At the DFT (PBEsol) level, the (001) facet of TiRu2 [I4_1/amd] (5.9 Å thick) shows a mean distance to the closest neighbouring atom of 2.617 Å, a geometric slab thickness excluding atomic radii of 3.822 Å and a shortest interatomic distance of 2.583 Å. According to DFT (PBE), the (110) facet of LiNi2Sn [Fm-3m] (10.6 Å thick) has a γ_surf of 1.01 J m-2. According to DFT (PBEsol), a neutral Ge_C center (site 2 of 2) in Si3C2Ge [P3m1] (24-atom supercell) has a maximum host-atom displacement of 0.420 Å. According to HSE03, Hg2Zn3S5 [P1] has a calculated max. energy gap near EF of 1.161 eV and a calculated HOMO-LUMO gap of 1.161 eV. According to DFT (PBE), the (110) facet of L10 NiPt (11.5 Å thick) has a mean distance to the closest neighbouring atom of 2.607 Å, a geometric slab thickness excluding atomic radii of 9.555 Å and a shortest interatomic distance of 2.577 Å. At the DFT (PBEsol) level, beta-carborundum (remark: doubtful) shows a mean clamped-ion dielectric constant of 7.069 and a directionally averaged long-wavelength refractive index of 2.659. In experiments on it, the electronic permittivity is 6.52 and the refractive index is 2.65 (cubic, at 589 nm). According to PET-OMAD-S (machine-learned potential), HgZnSe2 [P6_3mc] has a bulk modulus B of 55 GPa. According to HSE06@PBE, the (001) facet of rutile-type zinc(II) fluoride (4.8 Å thick) has an ionization potential of 9.88 eV. According to MACE-MPA-0 (machine-learned potential), PdPt5Ga2 [I4/mmm] has a bulk modulus B of 197 GPa. At the DFT (r2SCAN) level, BiGaTe3 [C2/m] (remark: doubtful: the result may have an error that comes from the set-up or the analysis) shows an avg. distance from Ga to its 6 NNs of 3.035 Å. At the HSEsol level, a free-standing 2D crystal of Mo2SSe3 [Pmn2_1] (1 layer thick) shows a calculated band-gap energy of 1.97 eV. At the rSCAN level, a neutral V_Al center (next to 1 As and 3 Sb) in Al2AsSb [R3m] (28-atom supercell) (remark: doubtful) shows a M_tot per cell of 1.081 Bohr magnetons. According to MACE-MPA-0+D3(BJ) (machine-learned potential), CaCu2O2 [I4_1/amd] has a V/N of 13.0 Å3/atom. At the DFT (PBEsol) level, a vanadium atom occupying a Ti lattice site (site 2 of 2) in HfZrTi2O8 [Imm2] (1 of 6 replaced) shows an a of 6.657 Å, a lattice constant b of 6.669 Å, a c lattice constant of 6.154 Å, a ⟨d⟩ from the doped site to its 6 NNs of 1.946 Å and a relative change in mean atomic volume of -0.463 %. At the rVV10 level, a free-standing 2D crystal of MnZnCl4 [C2/m] (1 layer thick) shows a magnetic moment of 0.83 μB/atom. At the DFT (r2SCAN) level, La4Ag8MgIn3 [Pm-3m] shows a density of 7.920 g/cm^3, a mean distance to the closest neighbouring atom of 3.108 Å, an a of 7.209 Å, an avg. distance from In to its 8 NNs of 3.131 Å and an avg. distance from Mg to its 8 NNs of 3.095 Å. At the PET-OMat-S (machine-learned potential) level, an I_Se center in yttrium monoselenide (YSe) [I4/mmm] (biaxial ε∥ = -2.4% on (001), doping level 1/16) shows a substitution energy E_sub of 2.98 eV. At the DFT (LDA) level, a free-standing 2D crystal of α-titanium(III) bromide (1 layer thick) shows a WF of 5.16 eV. According to DFT (PBE), the (100) facet of rutile-type silicon(IV) oxide (12.7 Å thick) has an ionization potential of 8.55 eV. In experiments on SiO2 (amorphous), the ionisation energy is 9.4 eV. At the RPBE level, the (11-20) surface of InY2AlN4 [P3m1] (3.6 Å film) shows an ionization potential of 3.36 eV. At the DFT (PBEsol) level, dicesium trisulfide (Cs2S3) [Cmc2_1] shows a V/N of 32.9 Å3/atom. As measured, Cs2S3 (Cmc21) has a volume of 34.21 Å³/atom (diffraction). At the DFT (LDA) level, the (0001) surface of Sn [P63/mmc] (3.8 Å film, hydrogen-capped) shows a calculated direct band gap of 0.749 eV. In the lab, bulk Sn (α, Fd-3m) shows a band gap of 0.0 eV (0 K). According to SevenNet-l3i5+D3(BJ) (machine-learned potential), BiSbSe3 [R3m] has a bulk modulus B of 39 GPa. According to DFT (PBE), Ta4WTiC6 [C2/m] has a shortest interatomic distance of 2.197 Å.